Computed values

MnO2 (Fm-3m) / LDA (remark: doubtful) / enthalpy of formation: -1.6 eV/atom [experiment: MnO2 (pyrolusite, P42/mnm): formation enthalpy -1.7966 eV/atom (298 K)]
WTiS2Te2 (P3m1) / r²SCAN+D3(BJ) / enthalpy of formation: -0.8 eV/atom
TiPt3Si4 (Pm) / r²SCAN+rVV10 / enthalpy of formation: -0.6 eV/atom
InGaO3 (R3c) / revTPSS (remark: doubtful: it includes the strain energy of another functional's geometry) / enthalpy of formation: -1.7 eV/atom
Mo3NbTa (Cm) / rev-vdW-DF2 / enthalpy of formation: -0.1 eV/atom
Rb3FeV2O8 (P-3m1) / PBE+U / enthalpy of formation: -2.3 eV/atom
FeNi7 (Fm-3m) / MACE-MPA-0 (machine-learned potential) / enthalpy of formation: 0.0 eV/atom
rock salt BiSc / PET-OMAD-S (machine-learned potential) / enthalpy of formation: -0.7 eV/atom
MoZrCSi (R3m) / r²SCAN / enthalpy of formation: -0.4 eV/atom
ordered Sc0.5In0.5N (R-3m) / r²SCAN / enthalpy of formation: -1.0 eV/atom
ordered Mg0.5Cd0.5PbO2 (P4mm) / rev-vdW-DF2 / enthalpy of formation: -1.5 eV/atom
Ca4SbNbS8 (C2/m) / r²SCAN+SOC (remark: doubtful: it includes the strain energy of another functional's geometry) / enthalpy of formation: -1.5 eV/atom
SnMgLa2O6 (P4/mmm) / PBEsol+D3(BJ) (remark: doubtful: it includes the strain energy of another functional's geometry) / enthalpy of formation: -2.8 eV/atom
Sn3Ge3P5N3 (P-6) / MACE-MPA-0 (machine-learned potential) (remark: doubtful: it relaxed to a cell whose proportions differ from the given one's by over 8%) / enthalpy of formation: 0.3 eV/atom
ordered CuCd0.5Zn0.5O2 (P4/mmm) / GGA-PBE / enthalpy of formation: -0.7 eV/atom
FeTe (P63/mmc) / GGA-PBEsol / enthalpy of formation: 0.0 eV/atom
Si2TiO6 (I4/mmm) / GGA-PBE (remark: doubtful: it includes the strain energy of another functional's geometry) / enthalpy of formation: -1.9 eV/atom
WSiC2 (P3m1) / PBE+SOC (remark: doubtful: it includes the strain energy of another functional's geometry) / enthalpy of formation: 0.2 eV/atom
BeZnSe2 (P3m1) / LAK (remark: doubtful: it includes the strain energy of another functional's geometry) / enthalpy of formation: -0.8 eV/atom
AlInO3 (P63/mmc) / PW91 / enthalpy of formation: -2.3 eV/atom
ordered In0.5Ga0.5N (Pmmn) / rev-vdW-DF2 / enthalpy of formation: -0.1 eV/atom
SnHfGeSiO8 (P-1) / LAK (remark: doubtful: it includes the strain energy of another functional's geometry) / enthalpy of formation: -2.5 eV/atom
SrSi2 (P-3m1) / GGA-PBEsol / enthalpy of formation: -0.4 eV/atom [experiment: SrSi2 (I41/amd): formation enthalpy -120.9 kJ/mol (298 K, Knudsen effusion mass spectrometry and weight loss)]
ordered InSe0.5S0.5, atomically thin sheet / GGA-PBE / enthalpy of formation: -0.5 eV/atom